Compound, Symmetry, Case, expt., Theory, V/N [Å3/atom]
Zr3S3Se2Te, P3m1, -0.8% biaxial strain in the (0001) plane, -, rVV10, 25
AsSI, "P21/m, no. 11", -, -, MACE-MPA-0+D3(BJ) (machine-learned potential), 28
AgRbO2, "Cmcm, no. 63", -, -, LDA, 19
2Ha-TaSe2, -, [1-100] axis strained uniaxially by -1.6%, unstrained TaSe2 (P63/mmc): volume = 21.58 Å³/atom (diffraction), r2SCAN+D3(BJ), 22
AgTmSe2, "P-421m, no. 113", -, -, PBEsol, 23
TiMo2Se6, P3m1, -1.5% biaxial strain in the (0001) plane, -, rVV10, 21
Ag2Cu3Ni, "P-3m1, no. 164", -, -, EAM (force field), 14
ordered Sn0.25Si0.75, "Pmmn, no. 59", -, -, LDA, 22
ordered Mg0.5Zn0.5SnP1.5Sb0.5, "P1, no. 1", -, -, HSE06, 26
Mg4Cd2S5Se, "R3m, no. 160", -, -, LDA, 24
wurtzite ZnSe, "P63mc, no. 186", -, volume = 22.39 Å³/atom (diffraction), LDA, 22
MnFe2Ni, I4/mmm, -, -, PET-OMat-S (machine-learned potential), 11
AlHf2N, "Immm, no. 71", -, -, LDA, 15
AlB2PAs2, "Imm2, no. 44", [010] axis strained uniaxially by +1.2%, -, PET-OMat-S (machine-learned potential), 16
CuKS, "Pnma, no. 62", -, -, HSE06, 30
Ca2Sn2AsP, P4mm, -, -, PET-MAD-S 1.6 (machine-learned potential), 26